Calculated properties

HgPbTe<sub>3</sub>Zn (I4mm), at 1 GPa
functional: PBEsol
atomic volume: 27.2 Å³ per atom

orthorhombic CaO<sub>3</sub>Zr (Pnma)
functional: r2SCAN
atomic volume: 13.0 Å³ per atom
expt.: volume = 12.87 Å³/atom (diffraction)

α-CF<sub>4</sub>, at 0.5 GPa
functional: HSE06+D3
atomic volume: 12.6 Å³ per atom
expt.: CF4 (C2/c) at ambient pressure: volume = 13.28 Å³/atom (diffraction)

Y8Te3 (R-3m)
functional: PBEsol
atomic volume: 30.5 Å³ per atom

PdTa<sub>3</sub> (Cmcm)
functional: PET-OMat-S (machine-learned potential)
atomic volume: 17.5 Å³ per atom

AlAsInP (P3m1)
functional: r2SCAN
atomic volume: 24.2 Å³ per atom

MoNbW<sub>5</sub> (Cm), +3% biaxial strain in the (001) plane
functional: PBEsol
remark: doubtful: it relaxed to a cell whose proportions differ from the given one's by over 8%
atomic volume: 16.4 Å³ per atom

Al<sub>3</sub>FeSc<sub>4</sub> (P4/mmm), +0.8% biaxial strain in the (001) plane
functional: PET-OMat-S (machine-learned potential)
atomic volume: 18.4 Å³ per atom

HfO<sub>6</sub>Pd<sub>2</sub> (P-31m)
functional: mBEEF
atomic volume: 11.1 Å³ per atom

Be<sub>2</sub>SSe (I-42d), -1% biaxial strain in the (100) plane
functional: HSE06
atomic volume: 15.4 Å³ per atom

TiTaRe3 (Fmm2), -2.4% biaxial strain in the (001) plane
functional: PET-MAD-S 1.6 (machine-learned potential)
atomic volume: 15.1 Å³ per atom

As<sub>3</sub>BIn<sub>4</sub>Sb<sub>2</sub> (R3m)
functional: r2SCAN
atomic volume: 27.8 Å³ per atom

Co<sub>3</sub>PdTe<sub>8</sub> (C2/m)
functional: r2SCAN
atomic volume: 23.8 Å³ per atom

Ag<sub>5</sub>GaMn<sub>2</sub> (Pbam)
functional: PBEsol
remark: not the ground state
atomic volume: 16.0 Å³ per atom

CsHTe (P2<sub>1</sub>/m), at 1 GPa
functional: PET-OMat-S (machine-learned potential)
atomic volume: 33.8 Å³ per atom

Ge3SiC2 (Cm)
functional: GFN1-xTB (tight binding)
atomic volume: 15.9 Å³ per atom

Y5OSe4 (I4/m)
functional: r2SCAN
atomic volume: 22.0 Å³ per atom

L12 Pd<sub>3</sub>Ti
functional: rMS-RPBEl
atomic volume: 14.7 Å³ per atom
expt.: volume = 13.94 Å³/atom (diffraction)

AlCo<sub>2</sub>GaTa<sub>8</sub> (P422)
functional: PBEsol
atomic volume: 16.0 Å³ per atom

Ta5VSi4 (P4/m)
functional: optPBE-vdW
atomic volume: 15.6 Å³ per atom

Cd5ZnS4TeSe (Pm)
functional: PBEsol
atomic volume: 25.7 Å³ per atom

GaO<sub>6</sub>Y<sub>3</sub> (Cmc2<sub>1</sub>), at 5 GPa
functional: PBEsol
atomic volume: 12.6 Å³ per atom

AsIn<sub>4</sub>N<sub>2</sub>P (Pmm2)
functional: rMS-RPBEl
atomic volume: 21.3 Å³ per atom

AlC<sub>3</sub>Ga<sub>2</sub>Mn<sub>3</sub>Sc<sub>6</sub> (C2/m), -0.8% uniaxial strain along [100]
functional: MACE-MPA-0 (machine-learned potential)
atomic volume: 15.3 Å³ per atom